How well do first-principles methods describe LaB4 (P4/mbm)?

Volume: calculated: LAK 11.38 Å³/atom; BLYP 11.52 Å³/atom; GGA-PBE 11.18 Å³/atom; RPBE 11.38 Å³/atom; GGA-PBEsol 10.96 Å³/atom; rev-vdW-DF2 11.1 Å³/atom; r2SCAN0 11.14 Å³/atom; vdW-DF3-opt2 11.06 Å³/atom; revTPSS 11.02 Å³/atom; HSE 11.07 Å³/atom; PBE0 11.09 Å³/atom; revPBE 11.33 Å³/atom; r²SCAN 11.23 Å³/atom; DFT-LDA 10.73 Å³/atom | experiment: 11.21 Å³/atom (diffraction)
Density: calculated: GGA-PBE 5.41 g/cm³; r²SCAN 5.39 g/cm³ | experiment: 5.44 g/cm³ (UB4 type, X-ray density); 5.4 g/cm³ (tetragonal, theoretical density); 5.396 g/cm³ (UB4 type, single crystal, X-ray density)
Band gap: calculated: r²SCAN 0.00 eV; DFT-LDA 0.00 eV; GGA-PBE 0.00 eV; GGA-PBEsol 0.00 eV | experiment: 0 eV (metallic, no gap)
Lattice constant a: calculated: rev-vdW-DF2 7.295 Å; GGA-PBE 7.31 Å; HSE06+D3 7.216 Å; HSE 7.293 Å; revTPSS 7.28 Å; rVV10 7.335 Å; DFT-LDA 7.212 Å; optB88-vdW 7.317 Å; PBE0 7.293 Å; AM05 7.26 Å; LAK 7.352 Å; vdW-DF2 7.398 Å; GGA-PBEsol 7.264 Å; r²SCAN 7.321 Å | experiment: 7.324 Å (UB4 type, powder, 298 K, X-ray diffraction); 7.323 Å (tetragonal)
Lattice constant c: calculated: optB88-vdW 4.189 Å; GGA-PBEsol 4.151 Å; B3LYP 4.212 Å; DFT-LDA 4.126 Å; r2SCAN0 4.177 Å; GGA-PBE 4.182 Å; rev-vdW-DF2 4.172 Å; r2SCAN+D4 4.173 Å; r²SCAN 4.187 Å; PBE0 4.17 Å; revPBE+D3 4.144 Å; BEEF-vdW 4.187 Å; RPBE 4.208 Å; HSE 4.163 Å | experiment: 4.181 Å (UB4 type, single crystal, 293 K, X-ray diffraction)